Calculated properties

cubic HfAuGa (No. 216) by GGA-PBEsol => volume 19.8 Å³ per atom
rhombohedral LiScPb2O6 (No. 146), +1.6% [11-20] uniaxial strain by r²SCAN+rVV10 => volume 12.5 Å³ per atom
PtZrF6 (R-3) by r2SCAN meta-GGA (remark: doubtful: the cell's symmetry or starting geometry may have kept it from a lower structure) => volume 18.5 Å³ per atom
monoclinic RbK2TlBr4 (No. 10) by WC => volume 36.5 Å³ per atom
trigonal cerium oxyselenide (No. 164) by LDA+U => volume 19.2 Å³ per atom
trigonal Ga3AsSb2 (No. 156) by DFT-LDA => volume 25.9 Å³ per atom
orthorhombic Mg2GaSi (No. 38) by r2SCAN meta-GGA => volume 19.2 Å³ per atom
tetragonal Ti2NiB2 (No. 127) by SevenNet-0 (machine-learned potential) => volume 10.4 Å³ per atom
La4TeSe3S2 (Pm) by DFT-LDA => volume 31.1 Å³ per atom
rhombohedral palladium (No. 166) by PET-MAD-S 1.6 (machine-learned potential) => volume 15.0 Å³ per atom; vs measured: Pd (Fm-3m): volume = 14.75 Å³/atom (diffraction)
trigonal Ta2TiMoP4 (No. 156) by HSE06 hybrid DFT => volume 15.1 Å³ per atom
trigonal Mg3AgCu2 (No. 164) by AM05 => volume 15.9 Å³ per atom